Simulation summary

Within r2SCAN meta-GGA, Mg2ZnBN3 (P63/mmc) is found to have a shear modulus of 45 GPa and a Young's modulus of 120 GPa.

Within the study of doping limits (r2SCAN, against HSE06's band edges), MgHgS2 (magnesium mercury sulfide) (I-42d) is found to have a n-type doping limit below the conduction-band bottom of -0.16 eV.

The (0001) surface of Ba2RhZn (P63/mmc) was studied in r2SCAN+rVV10, where its surface energy equals 0.26 J/m2.

CuV(PO4)2 (P21/m) was studied in r2SCAN meta-GGA, where its bulk modulus equals 51 GPa.

Within HSE06 hybrid DFT, AgInW2O8 (silver indium tungstate) (P2/c) is found to have a theoretical least direct gap of 3.94 eV, a theoretical band gap with spin-orbit coupling of 3.78 eV, a density of 7.78 g/cm³ and an energy above competing phases of 7 meV/atom. Experiment gives AgInW2O8 (P2/c) a band gap of 3.12 eV (nanostructure, UV-vis diffuse reflectance).

Within r2SCAN meta-GGA, LiIr2Ge (lithium iridium germanide) (Fm-3m) is found to have a magnetic moment of 0.00 μB/atom.

CaY3ZnInSe8 (011) (Pmc21) was studied in r2SCAN+rVV10, where its surface energy equals 0.68 J/m2.

Within r2SCAN+rVV10, Sr3P2O (310) (P4/mbm) is found to have a surface energy of 0.99 J/m2.

The (001) face of Sc6Ta2C7 (scandium tantalum carbide) (C2/m) was studied in r2SCAN meta-GGA, where its surface energy equals 1.57 J/m2.

johachidolite CaAlB3O7 was studied in r2SCAN meta-GGA, where its electronic permittivity by r2SCAN equals 3.00.

The (001) face of Ta3Ni11Te2 (tantalum nickel telluride) (I4/mmm) (NM calculation) was studied in r2SCAN meta-GGA, where its work function equals 4.19 eV.

The (011) face of VOsB4 (vanadium osmium boride) (Pmma) was studied in r2SCAN meta-GGA, where its surface energy equals 2.89 J/m2.